NiAu2GeO4 (space group P2/m) was studied in r2SCAN+U, where its E_form equals -1.08 eV atom⁻¹.
Within DFT (r2SCAN), Pt3CuB (space group R-3c) is found to have an E_form of -0.14 eV atom⁻¹.
Within DFT (r2SCAN), NaMnH3 (space group R-3m) is found to have an E_form of -0.14 eV atom⁻¹.
NbW8Mo (space group R3m) was studied in DFT (r2SCAN), where its E_form equals -0.03 eV atom⁻¹.
LuNiGa2 (space group Cmcm) was studied in DFT (r2SCAN), where its E_form equals -0.68 eV atom⁻¹.
Within DFT (r2SCAN), Li2CaMgN2 (space group I-42d) is found to have an E_form of -0.73 eV atom⁻¹.
T-yttrium tantalate was studied in DFT (r2SCAN), where its E_form equals -3.55 eV atom⁻¹. When YTaO4 (M' monoclinic, P2/c) is measured, the formation enthalpy is -2067 kJ/mol (powder, 298 K, oxide melt solution calorimetry with literature oxide enthalpies).
WNi3 (space group Pmmn) was studied in DFT (r2SCAN), where its E_form equals -0.07 eV atom⁻¹.
Within r2SCAN+rVV10, Pt2RhTe4 (space group R-3m) is found to have an E_form of -0.40 eV atom⁻¹.
Within DFT (r2SCAN), UOs (space group Pmma) is found to have an E_form of -0.17 eV atom⁻¹.
Within r2SCAN+U, Mo7O(P2O7)6 (space group Pm) is found to have an E_form of -2.31 eV atom⁻¹.
Within DFT (r2SCAN), LiYb2In3 (space group P3m1) is found to have an E_form of -0.46 eV atom⁻¹.